{"compound": "Ba2FeNbO6", "space_group": "P4/mmm", "system": "substitutional N on the O site (NO) (next to 2 Nb), N doping level: 8.33%", "method": "PBEsol", "lattice constant a [Å]": 4.030, "lattice constant c [Å]": 7.964, "mean distance from the doped site to its 2 nearest neighbours [Å]": 1.958, "change in volume per atom [%]": -1.808}
{"compound": "Ti2ZnSi", "space_group": "Pmmm", "system": "(110)-oriented surface, 6.7 Å slab", "method": "PBEsol", "work function [eV]": 4.34}
{"compound": "quartz-type GeO2", "system": "substitutional In on the Ge site (InGe), 1 out of 9", "method": "PBEsol", "substitution energy [eV]": 3.48}
{"compound": "4H-CdI2", "space_group": "P63mc", "expt.": "CdI2 (P3m1): volume = 35.47 Å³/atom (diffraction)", "method": "SevenNet-0+D3(BJ) (machine-learned potential)", "volume [Å³/atom]": 35.6}